LDA predicts that a neutral Al vacancy (next to 10 Al and 1 Ru) in RuNiAl12 (space group Amm2) (42-atom cell, from the pure elements) (remark: doubtful: it includes the strain energy of another functional's geometry) has an E<sub>f</sub> of 0.0 eV.
GGA-PBEsol predicts that InPdTiMg (space group P4mm) has a N(E) within ~0.4 eV of E<sub>F</sub> of 0.796 states/eV per atom, an arithmetic mean of the Voigt and Reuss shear moduli of 35.75 GPa, a Hill Young's modulus E<sub>H</sub> of 93.80 GPa, an elastic modulus C<sub>11</sub> of 113.6 GPa, an elastic modulus C<sub>12</sub> of 65.75 GPa and an elastic modulus C<sub>13</sub> of 71.22 GPa.
r²SCAN predicts that Sc<sub>7</sub>Ge<sub>2</sub>Te<sub>2</sub>(010) surface (space group Imm2) (6.9 Å thick) has a surface energy γ of 1.5 J m⁻².
HSE06 predicts that MoHf<sub>4</sub>C<sub>3</sub>N<sub>2</sub> (space group R-3m) has a N(E) within ~0.4 eV of E<sub>F</sub> of 0.193 states/eV per atom.
HSE06 gives F replacing N (next to 4 Hf and 2 W) in W<sub>3</sub>HfN<sub>2</sub> (space group P4mm) (1-in-8 replacement) a N(E) within ~0.4 eV of E<sub>F</sub> of 0.300 states/eV per atom.
r²SCAN gives Nb<sub>4</sub>BaLi<sub>3</sub>O<sub>12</sub> (space group Im-3) a unit-cell edge length a of 7.720 Å.
r²SCAN predicts that AuAgCs<sub>2</sub>Br<sub>5</sub>Cl (space group Fmm2) has a mean atomic volume of 34 A^3/atom.
HSE06 predicts that vanadium replacing Cr in scheelite-type CrSrO<sub>4</sub> (dopant: V, 25%) has a calculated widest band gap in the vicinity of the Fermi level of 2.933 eV, a calculated energy gap between occupied and unoccupied states of 0.828 eV, a total magnetization of the cell of 1 μ_B and a largest local magnetic moment (spin contribution) of 0.255 μ_B. As measured, undoped CrSrO4 (monazite-type, P21/c) has a band gap of 2.45 eV (optical absorption).
r2SCAN+D4 gives Ga<sub>3</sub>AlP<sub>2</sub>As<sub>2</sub> (space group P-1) an average electron effective mass of 0.24 m₀.
LAK predicts that SnMgS<sub>2</sub> (space group Pmmm) has a N(E) within ~0.4 eV of E<sub>F</sub> of 0.035 states/eV per atom.
r²SCAN predicts that neutral interstitial B in Mo<sub>2</sub>WC<sub>3</sub> (space group P-62m) (pure-element reservoirs, 36-atom supercell) has an E<sub>f</sub> of 0.7 eV.
GGA-PBEsol predicts that Pd10Au2InBi3 (space group Pmmm) has a ΔE<sub>f</sub> of -0.2 eV/atom.
HISS predicts that Al replacing Cr (4-fold site) in Cr<sub>23</sub>C<sub>6</sub> (space group Fm-3m) (1-in-23 replacement) has a N(E) within ~0.4 eV of E<sub>F</sub> of 0.532 states/eV per atom.
r²SCAN gives ZrMgN<sub>2</sub> (space group I4<sub>1</sub>/amd) a mean atomic volume of 11 A^3/atom.
r2SCAN+rVV10 predicts that the (110) surface of Ba2FeBiO6 (space group Fm-3m) (5.8 Å film) (remark: not the ground state; doubtful: it includes the strain energy of another functional's geometry) has a surface energy γ of 0.8 J m⁻².
BLYP gives PdSrP(100) surface (space group I4<sub>1</sub>md) (10.5 Å thick) (remark: doubtful: it includes the strain energy of another functional's geometry) a surface energy γ of 0.8 J m⁻².
vdW-DF predicts that a neutral Sn self-interstitial in Sn<sub>3</sub>CuAu<sub>2</sub> (space group P312) (36-site supercell) has a N(E) within ~0.4 eV of E<sub>F</sub> of 0.345 states/eV per atom.
r²SCAN predicts that Pb substituting for Sn in Ti2ZnSn (space group P4/mmm) (1 in 8) has an energy of substitution of 0.8 eV.
GGA-PBEsol gives a neutral Al monovacancy (site 2 of 3) in Al<sub>3</sub>GaN<sub>4</sub> (space group P-1) (32-site supercell) (remark: doubtful: it relaxed to a cell whose proportions differ from the given one's by over 8%) a total magnetization of the cell of 1.214 μ_B and a largest local magnetic moment (spin contribution) of 0.127 μ_B.
LDA gives Au replacing Pt (next to 8 Pt and 4 Sc) in Pd<sub>2</sub>Pt<sub>5</sub>Sc (space group C2/m) (1-in-20 replacement) a N(E) within ~0.4 eV of E<sub>F</sub> of 0.945 states/eV per atom.
SCAN+rVV10 gives neutral interstitial O in GaIrFe (space group P-62m) (27-site supercell) a N(E) within ~0.4 eV of E<sub>F</sub> of 0.441 states/eV per atom, a spin polarization near E<sub>F</sub> of -18.28 %, a total magnetization of the cell of 30.82 μ_B and a largest local magnetic moment (spin contribution) of 3.209 μ_B.
HSE06 predicts that a neutral Hf-on-Pd antisite (site 2 of 5) in AgPd<sub>14</sub>Hf (space group P4/mmm) (pure-element reservoirs, 32-atom supercell) (remark: doubtful: it includes the strain energy of another functional's geometry) has an E<sub>f</sub> of -4.0 eV.
HSE06 predicts that NbMnZn<sub>2</sub>O<sub>6</sub> (space group P1) has a mean atomic volume of 11 A^3/atom.
r2SCAN-L predicts that a neutral Sn-on-Bi antisite in La6SnBi (space group P4/mmm) (32-atom cell, from the pure elements) (remark: doubtful: it includes the strain energy of another functional's geometry) has an E<sub>f</sub> of 0.1 eV.
r²SCAN predicts that a neutral Al monovacancy in AlGaAu<sub>2</sub>Y (space group P4/nmm) (30-site supercell) has a mean radial displacement of the defect's first coordination shell (positive outward) of -0.116 Å and a largest host-atom relaxation distance of 0.119 Å.
PET-OMat-S+D3(BJ) (machine-learned potential) gives AlGaS<sub>2</sub>Se (space group Cm) a mean atomic volume of 22 A^3/atom.
HSE06 gives C substituting for B in Sc2Rh5AlB2 (space group P4/mbm) (1 in 8) a calculated energy gap between occupied and unoccupied states of 0.000 eV.
mBEEF gives MoHfSi<sub>4</sub>(101) surface (space group P4/mmm) (12.0 Å thick) (remark: doubtful: it includes the strain energy of another functional's geometry) a surface energy γ of 1.9 J m⁻².
HSEsol predicts that Cd<sub>2</sub>BeSeTe<sub>2</sub>(010) surface (space group Imm2) (8.5 Å thick) has a calculated bandgap energy of 2.0 eV.
EAM (force field) predicts that Ni<sub>3</sub>PtCo (space group I4mm) has a min. optical phonon freq. at Γ (imag. as negative) of 88.21 cm^-1.
WC gives BiSnPt<sub>2</sub>(001) surface (space group Pmmn) (14.8 Å thick) (remark: doubtful) a N(E) within ~0.2 eV of E<sub>F</sub> of 0.462 states/eV per atom.
MS-PBEl gives a neutral Ge-on-Hf antisite (site 2 of 2) in Hf<sub>3</sub>GeO<sub>8</sub> (space group P2/m) (pure-element reservoirs, 24-atom supercell) (remark: doubtful: it includes the strain energy of another functional's geometry) an E<sub>f</sub> of 6.3 eV.